Computed values

According to r²SCAN, cubic Cu₂NNi₆ (Fm3̄m) has a cell volume per atom of 10.2 Å^3/atom.
According to r2SCAN+U, CeBiO2Cl2 (P4mm) has a formation energy from the elements of -2.48 eV/atom.
At the r²SCAN level, RhPt3Al4 (R3) shows a cell volume per atom of 14.3 Å^3/atom.
At the r²SCAN level, trigonal Mo₆Ta₂Ti (P3̄1m) shows a calculated Eg of 0.00 eV.
At the r2SCAN+rVV10 level, monoclinic Na₂PaSe₆Sr₃ (C2/m) shows a total magnetic moment per atom of 0.08 μB/atom.
At the r²SCAN level, orthorhombic CaHo₂S₄ (Pnma) shows an EFG Vzz (Ca) of -0.72 ×10²¹ V/m², an electric field gradient asymmetry η at the calcium nucleus of 0.81, a size of the Ca NMR quadrupolar coupling CQ of 0.710 MHz and a Ca NQR frequency ν_NQR (highest line) of 0.142 MHz.
At the r2SCAN+rVV10 level, monoclinic Br₄Re (C2/m) shows an average QTAIM atomic volume of Re of 14.4 Å³ and an average QTAIM atomic volume of Br of 29.8 Å³.
At the r2SCAN+rVV10 level, monoclinic Bi₂Hg (C2/c) shows a Hg 5d partial density of states at the Fermi level per eV per Hg atom of 0.008, a Bi 6s partial density of states at the Fermi level per eV per Bi atom of 0.033 and a Bi 6p partial density of states at the Fermi level per eV per Bi atom of 0.44.
At the r²SCAN level, tetragonal Si₂Ta₂W (P4/mbm) shows a cell volume per atom of 15.2 Å^3/atom.
According to r²SCAN, Co3Ga2Al (P4/mmm) has a ρλ along the worst axis of 35.7 ×10⁻¹⁶ Ω m².
According to r²SCAN, tin-119 Mössbauer spectra of orthorhombic Cu₂F₈NaSn (Cmmm) has an isomeric shift of Sn referred to CaSnO₃ or SnO₂ of -0.13 mm/s, a Sn quadrupole splitting of -0.80 mm/s, an EFG Vzz (Sn) of 9.60 ×10²¹ V/m² and an electric field gradient asymmetry η at the tin nucleus of 0.23.
According to HSE, rhombohedral CuS₂Sc (R3m) has a calculated Eg of 1.62 eV. In the lab, CuS2Sc (P3m1) shows a band gap of 2.05 eV (powder, diffuse reflection spectroscopy).
According to r²SCAN, CeNiBeP2 (I-4m2) has a minimum Be–P interatomic distance of 2.24 angstrom, a minimum Ni–P interatomic distance of 2.24 angstrom and a minimum Ce–P interatomic distance of 3.03 angstrom.
At the r²SCAN level, MgZn3Al (P21/m) shows a size of the Al NMR quadrupolar coupling CQ of 3.20 MHz and an Al NQR frequency ν_NQR (highest line) of 0.930 MHz.
At the r2SCAN+U level, tetragonal FeMnO₇Sr₃ (I4mm) shows a logarithmic derivative of the magnetic moment with respect to volume of 0.32 and an inverse volume compressibility of 144 GPa.
According to r²SCAN, orthorhombic CuNiPt₂Sc₂ (Ibam) has an average QTAIM atomic volume of Sc of 10.5 Å³, an average QTAIM atomic volume of Ni of 13.0 Å³, an average QTAIM atomic volume of Pt of 25.4 Å³ and an average QTAIM atomic volume of Cu of 12.8 Å³.
According to r2SCAN+rVV10, monoclinic C₇H₁₁N₃O₅ (P2₁) has a DOS effective mass md* of the conduction band of 19 m0, an effective density of states in the conduction band at room temperature of 2e+21 cm^-3, an energy separation between the two lowest conduction bands of 0.00 eV, a mh* of 12 m0, a DOS effective mass m*_DOS (holes) of 8.2 m0 and an effective density of states for holes at room temperature of 5.9e+20 cm^-3.
At the r²SCAN level, MnNi9Cu2 (P4/mmm) shows a ħω_p of 5.25 eV, a root-mean-square Fermi velocity of 4.08 ×10⁵ m/s, a product of resistivity and mean free path of 9.10 ×10⁻¹⁶ Ω m², a minimum plasma frequency of 5.19 eV, a maximum plasma energy ħω_p of 5.27 eV and a figure of merit ρλ along the optimal transport axis of 8.92 ×10⁻¹⁶ Ω m².
At the r2SCAN shifted to the HSE06 gap level, monoclinic F₅GdSr (C2/c) shows a photon energy hν at the 1 per micron onset of direct absorption of 9.39 eV, a calculated absorption edge offset above Eg of 0.12 eV, a photon energy hν at the 10 per micron onset of direct absorption of 10.07 eV, a direct-transition absorption coefficient α(589 nm) of 0.00 per μm and a maximum theoretical PV efficiency for a 0.5-micrometer-thick absorber (direct absorption only) of 0.0 %.
According to r²SCAN, B20 PtAl (P213) (remark: metallic, and in good metals electrons carry most of the heat) has a κel at room temperature from the Wiedemann–Franz relation of 32 W/(m·K), a bulk/shear modulus ratio of 2.44, a P-wave velocity VP of 4.98 km/s, a transverse speed of sound of 2.56 km/s, an average speed of sound of 2.87 km/s, a TD of 351 K and a minimal lattice thermal conductivity (k_min) of 0.95 W/(m·K).
At the r2SCAN+rVV10 level, orthorhombic Ba₂PdSr (Immm) shows a ħω_p of 1.82 eV, a root-mean-square Fermi velocity of 3.55 ×10⁵ m/s, a product of resistivity and mean free path of 56.0 ×10⁻¹⁶ Ω m², a minimum plasma frequency of 1.77 eV, a maximum plasma energy ħω_p of 1.85 eV and a figure of merit ρλ along the optimal transport axis of 52.9 ×10⁻¹⁶ Ω m².
At the r²SCAN level, orthorhombic Ni₂RuY₆ (Immm) shows a ρλ along the worst axis of 41.3 ×10⁻¹⁶ Ω m².
At the HSE level, tetragonal C₁₆H₄₀Br₆Mg₄O₅ (I4̄) shows a calculated Eg of 6.48 eV.
At the r²SCAN level, tetragonal AgCa₂Cu₂ (P4/mbm) shows a size of the Cu NMR quadrupolar coupling CQ of 21.8 MHz, a Cu NQR frequency ν_NQR (highest line) of 10.9 MHz, an EFG Vzz (Ag) of 8.24 ×10²¹ V/m² and an electric field gradient asymmetry η at the silver nucleus of 0.00.